Computed values

Formula, Symmetry, Case, Functional, Remark, Calculated energy band gap [eV], experimental value
GaInSe2, P-6m2, -, HSE06@PBE, -, 1.06, -
In5P2As2Sb, I-4m2, -, HSE06+D3(BJ), -, 0.59, -
SnHf3S8, P-3m1, "biaxial ε∥ = +3%, (0001) plane", GGA-PBEsol, -, 0.79, -
Sn7C3Ge4, R3m, -, revTPSS, -, 0.00, -
ZrO2, Pca2_1, -, HSE06@PBE, -, 5.91, ZrO2 (phase not stated): band gap = 5.8 eV (indirect)
MgCa3LiB3N6, R-3m, -, HSE, -, 3.21, -
MgK2O2, Immm, in the unit cell of K2PdO2, GGA-PBEsol, -, 1.03, -
wurtzite GaSb, -, in the unit cell of AlSb, HSE, -, 0.41, "GaSb (P63mc): band gap = 0.84 eV (nanostructure, monochromated valence EELS onset)"
Al4PAs2Sb, Cm, in the unit cell of Ga4PAs2Sb, HSE, -, 1.51, -
NaBr, Fm-3m, in the unit cell of AgBr, HSE03, -, 5.67, "unstrained NaBr (NaCl structure, Fm-3m): band gap = 7.5 eV"
CdK2Se2O6, R-3m, in the unit cell of Rb2CdSe2O6, DFT-LDA, -, 3.52, "unstrained CdK2Se2O6 (R-3m): band gap = 4.77 eV (powder, UV-vis diffuse reflectance)"
TaNbO5, Pmc21, -4.5% uniaxial strain along [100], r²SCAN, -, 2.34, -
Mo2W2Se7Te, Pm, -, r2SCAN+rVV10, -, 0.81, -
Ba3ZrTi2S9, P4mm, -, r²SCAN, doubtful: the gap is so narrow that the bands may be crossed or inverted, 0.11, -
α-CoNaO2, -, -, GGA-PBE, -, 1.04, -
AlGa2In3N6, Cm, "[001] axis strained by +1%, remaining dimensions unchanged", DFT-LDA, -, 0.49, -